DFT results

monoclinic Ca2 Cu1 S4 Y1 in C2/m, monoclinic was studied in r2SCAN, where its cell volume per atom equals 22 Å³ per atom.

TiVMo2O6 in R3 was studied in r2SCAN, where its cell volume per atom equals 11 Å³ per atom.

monoclinic Cr1 La2 O6 Sc1 in C2/c, monoclinic was studied in r2SCAN, where its cell volume per atom equals 12 Å³ per atom.

orthorhombic Br9 Cs5 Nb2 S4 in Immm, orthorhombic was studied in r2SCAN+rVV10, where its cell volume per atom equals 34 Å³ per atom.

triclinic Mn3 O6 Ti1 in P1, triclinic was studied in r2SCAN+U, where its cell volume per atom equals 11 Å³ per atom.

LiLaPdPb in F-43m was studied in PBE, where its cell volume per atom equals 22 Å³ per atom.

In the lab, Al1 F7 Mg1 Na2 (Imma) shows a volume of 11.64 Å³/atom (diffraction). orthorhombic Al1 F7 Mg1 Na2 in Imma, orthorhombic was studied in r2SCAN, where its cell volume per atom equals 12 Å³ per atom.

Experiment gives KAuSe2 (P4/mbm) a volume of 27.16 Å³/atom (diffraction). Within r2SCAN, KAuSe2 in P4/mbm is found to have a cell volume per atom of 28 Å³ per atom.

Experimentally, Cd1 S1 (F-43m) has a volume of 24.81 Å³/atom (diffraction). Within PBE, cubic Cd1 S1 in Pm$\bar{3}$n, cubic is found to have a cell volume per atom of 32 Å³ per atom.

orthorhombic B3 H1 Li1 Nb1 in Cmcm, orthorhombic was studied in r2SCAN, where its cell volume per atom equals 9 Å³ per atom.

Experiment gives BaTiO3 (R3m) a volume of 12.83 Å³/atom (diffraction). Within PBEsol, rhombohedral BaTiO$_{3}$ is found to have a cell volume per atom of 13 Å³ per atom.

CsRh2As2 in I4/mmm was studied in PBEsol, where its cell volume per atom equals 23 Å³ per atom.

Within r2SCAN+U, triclinic Ge3 K8 O40 V13 in P1, triclinic is found to have a cell volume per atom of 14 Å³ per atom.

Within HSEsol, NaMgGaP2 in P3m1 is found to have a cell volume per atom of 20 Å³ per atom.

Measurements on F1 Lu1 S1 (R-3m) find a volume of 18.72 Å³/atom (diffraction). trigonal F1 Lu1 S1 in P$\bar{3}$m1, trigonal was studied in PBE, where its cell volume per atom equals 19 Å³ per atom.

Within HSE06, orthorhombic B3 Li1 O5 in Pna2$_{1}$, orthorhombic is found to have a cell volume per atom of 7 Å³ per atom.